{"formula": "rhombohedral GaSiS(0001) slab", "sg": "R-3m", "xc": "r2SCAN+D4", "E_vac − E_VBM [eV]": 5.60}
{"formula": "zinc-blende ZnSe", "sg": "F-43m", "case": "(110) surface", "xc": "DFT (r2SCAN)", "E_vac − E_VBM [eV]": 5.94, "experiment": "ionisation energy 6.82 eV ((110) face)"}
{"formula": "CdZnTeSe", "sg": "R3m", "case": "(11-20) surface", "xc": "r2SCAN+rVV10", "E_vac − E_VBM [eV]": 5.67}
{"formula": "K5CuO4", "sg": "P21/c", "case": "(010) surface", "xc": "r2SCAN+U", "E_vac − E_VBM [eV]": 1.00}
{"formula": "tetragonal ordered Mg0.8Cd0.2S(100) slab", "sg": "I-4m2", "xc": "DFT (r2SCAN)", "E_vac − E_VBM [eV]": 6.32}
{"formula": "orthorhombic scandium tantalum oxide ScTaO4(010) slab", "sg": "Cmmm", "xc": "DFT (r2SCAN)", "E_vac − E_VBM [eV]": 7.33}
{"formula": "hexagonal GeSiBr(0001) slab", "sg": "P6_3/mmc", "xc": "r2SCAN+rVV10", "E_vac − E_VBM [eV]": 5.28}
{"formula": "trigonal Cu2PmBS4(10-14) slab", "sg": "P3_121", "xc": "DFT (r2SCAN)", "remark": "4f levels left out", "E_vac − E_VBM [eV]": 5.28}
{"formula": "triclinic cesium bismuth antimonide Cs4BiSb3(100) slab", "sg": "P-1", "xc": "DFT (r2SCAN)", "E_vac − E_VBM [eV]": 2.23}
{"formula": "hexagonal LuBO3(10-12) slab", "sg": "P6_3/m", "xc": "DFT (r2SCAN)", "E_vac − E_VBM [eV]": 5.57}
{"formula": "orthorhombic cesium zinc indium arsenide CsZnInAs2(100) slab", "sg": "Pnma", "xc": "r2SCAN+rVV10", "E_vac − E_VBM [eV]": 3.04}
{"formula": "orthorhombic indium aluminum fluoride InAl2F7(100) slab", "sg": "Pmc2_1", "xc": "DFT (r2SCAN)", "E_vac − E_VBM [eV]": 4.75}
{"formula": "PaNb3O6", "sg": "R-3", "case": "(10-11) surface", "xc": "DFT (r2SCAN)", "E_vac − E_VBM [eV]": 2.79}
{"formula": "trigonal cesium indium vanadium oxide Cs3InV2O8(0001) slab", "sg": "P-3m1", "xc": "DFT (r2SCAN)", "E_vac − E_VBM [eV]": 5.28}
{"formula": "BaZnBr4", "sg": "Pnna", "case": "(001) surface", "xc": "DFT (r2SCAN)", "E_vac − E_VBM [eV]": 7.38}
{"formula": "trigonal magnesium nickel oxide Mg2NiO3(10-12) slab", "sg": "P-3m1", "xc": "DFT (r2SCAN)", "E_vac − E_VBM [eV]": 4.44}
{"formula": "monoclinic Na2SbBr5(001) slab", "sg": "C2", "xc": "r2SCAN+rVV10", "E_vac − E_VBM [eV]": 6.38}
{"formula": "La2O2(CO3)", "sg": "Cmcm", "case": "(110) surface", "xc": "DFT (r2SCAN)", "E_vac − E_VBM [eV]": 6.05}
{"formula": "monoclinic titanium tin fluoride TiSnF6(100) slab", "sg": "C2", "xc": "DFT-PBEsol", "E_vac − E_VBM [eV]": 7.46}
{"formula": "GeAsTe", "sg": "Pnna", "case": "(001) surface", "xc": "DFT (r2SCAN)", "E_vac − E_VBM [eV]": 5.39}
{"formula": "HfB2O5", "sg": "P21/c", "case": "(011) surface", "xc": "DFT (r2SCAN)", "E_vac − E_VBM [eV]": 7.33}
{"formula": "trigonal barium magnesium palladium oxide BaMgPd2O6(0001) slab", "sg": "P-31m", "xc": "DFT (r2SCAN)", "E_vac − E_VBM [eV]": 2.76}
{"formula": "Dy3O4F", "sg": "R-3m", "case": "(0001) surface", "xc": "DFT (r2SCAN)", "remark": "4f levels left out", "E_vac − E_VBM [eV]": 6.53}
{"formula": "tetragonal InBP2(102) slab", "sg": "I-42d", "xc": "r2SCAN+rVV10", "E_vac − E_VBM [eV]": 5.45}